Simulation summary

[r²SCAN+D3(BJ)-ATM] CaIn₂O₄ in No. 227: mean electronic relative permittivity = 3.715, long-wavelength refractive index (mean over directions) = 1.927, birefringence (extraordinary less ordinary index) = 0.000
[r²SCAN+D4] Br₄RaSr in No. 166: mean electronic relative permittivity = 3.071, long-wavelength refractive index (mean over directions) = 1.753, birefringence (extraordinary less ordinary index) = -0.001
[PBEsol] CdMgTe₆Zn₄ in No. 156 (remark: doubtful): mean electronic relative permittivity = 8.230, mean lattice thermal conductivity at 300 K = 5.466 W/(m K), lattice thermal conductivity across the c axis at 300 K = 6.176 W/(m K), lattice thermal conductivity along the c axis at 300 K = 4.047 W/(m K), mean lattice thermal conductivity at 300 K with a single isotope of each element = 5.606 W/(m K), long-wavelength refractive index (mean over directions) = 2.869
[PBEsol] Ag2PbSiS2Se2 in Fmm2 (remark: doubtful): mean electronic relative permittivity = 9.084, long-wavelength refractive index (mean over directions) = 3.014
[PBEsol] Cd₂S₃SeZn₂ in No. 35, ε_[010] = +1.2%, uniaxial (remark: doubtful): mean electronic relative permittivity = 6.645, long-wavelength refractive index (mean over directions) = 2.578
[r²SCAN] Mg₄O₅S₃ in No. 146: mean electronic relative permittivity = 4.157, long-wavelength refractive index (mean over directions) = 2.039, birefringence (extraordinary less ordinary index) = 0.014
[r²SCAN] BaBr₂H in No. 10: mean electronic relative permittivity = 3.140, long-wavelength refractive index (mean over directions) = 1.772
[PBEsol] CdSnGeZnO4 in Pm, +3% shear strain between [010] and [001] (remark: doubtful): mean electronic relative permittivity = 10.64, long-wavelength refractive index (mean over directions) = 3.262
[PBEsol] SrSnO2 in Pmmn (remark: doubtful): mean electronic relative permittivity = 5.823, long-wavelength refractive index (mean over directions) = 2.413
[AM05] CsO₆SbTe in No. 149: mean electronic relative permittivity = 2.987, long-wavelength refractive index (mean over directions) = 1.728, birefringence (extraordinary less ordinary index) = -0.207
[r²SCAN] Cl₃F₃GaTl in No. 1: mean electronic relative permittivity = 3.583, long-wavelength refractive index (mean over directions) = 1.893
[N12] TlHF2 in R-3m: mean electronic relative permittivity = 2.303, long-wavelength refractive index (mean over directions) = 1.518, birefringence (extraordinary less ordinary index) = -0.018
[r²SCAN] H₄I₂Rb₂SSe in No. 25: mean electronic relative permittivity = 2.580, long-wavelength refractive index (mean over directions) = 1.606
[r²SCAN+D3(BJ)] α-P₂Zn, under biaxial strain of +3% in the (001) plane: mean electronic relative permittivity = 9.062, long-wavelength refractive index (mean over directions) = 3.010; vs experiment: unstrained P2Zn (P41212): refractive index 3.115 (single crystal, at 632.8 nm, along c, 293 K)
[r²SCAN] BrCs₂I₃Rb₂ in No. 8: mean electronic relative permittivity = 2.604, long-wavelength refractive index (mean over directions) = 1.614
[r²SCAN] Al₄As₄GaSb in No. 119 (remark: doubtful): mean electronic relative permittivity = 9.338, long-wavelength refractive index (mean over directions) = 3.056